Computed values

Ca1 N2 O8 Zr1 (P-3, trigonal) by LDA+U (remark: doubtful) → electron effective mass 4.73 mₑ
Cu1 Ir1 (Pm-3m, cubic) by HSEsol → D(E) averaged from about 0.2 eV below to about 0.2 eV above E_F 0.419 states/eV per atom, spin polarisation near the Fermi level -21.65 %, highest spin magnetic moment among all atomic sites 0.949 μB
Ir5 Ni1 (Amm2, orthorhombic), at 4 GPa by BLYP → D(E) averaged from about 0.2 eV below to about 0.2 eV above E_F 1.337 states/eV per atom
4H-SnS2, uniaxial strain ∥ [11-20]: +2% by rev-vdW-DF2 → mean atomic volume 23.3 Å3/atom
Pb5 S2 Se2 Te1 (C2/m, monoclinic), under uniaxial strain of -2.25% in the [010] direction, other dimensions fixed by GW (G0W0@HSE06) → calculated band gap 0.73 eV
P4 Sn3 (P-43m, cubic) by HSE06 → enthalpy of formation 0.06 eV atom⁻¹
Cs2CuH4 (I4/mmm) by PBEsol → D(E) averaged from about 0.2 eV below to about 0.2 eV above E_F 0.456 states/eV per atom, spin polarisation near the Fermi level 3.60 %, highest spin magnetic moment among all atomic sites 0.129 μB
rock-salt BaS (Fm-3m, cubic) by LDA → compression modulus 51 GPa [measured: bulk modulus 55.1 GPa (diamond-anvil powder XRD)]
CrMn2Ni (Fm-3m) by PBEsol+SOC (remark: doubtful) → D(E) averaged from about 0.2 eV below to about 0.2 eV above E_F 1.270 states/eV per atom, highest spin magnetic moment among all atomic sites 2.999 μB, maximum absolute local orbital moment 0.045 μB
As2 Br3 Fe2 N3 (P1, triclinic) by rVV10 → highest spin magnetic moment among all atomic sites 2.697 μB
rock-salt GaTe (Fm-3m, cubic) by PET-OMat-S (machine-learned potential) → mean atomic volume 26.0 Å3/atom [measured: GaTe (C2/m): volume 29.94 Å³/atom (diffraction)]
rock-salt ScN (Fm-3m, cubic), +0.5% (001) biaxial strain by MACE-MPA-0 (machine-learned potential) → strain-induced change in total energy 0.755 meV per atom, half-trace of the in-plane stress tensor (compression negative) 2.080 GPa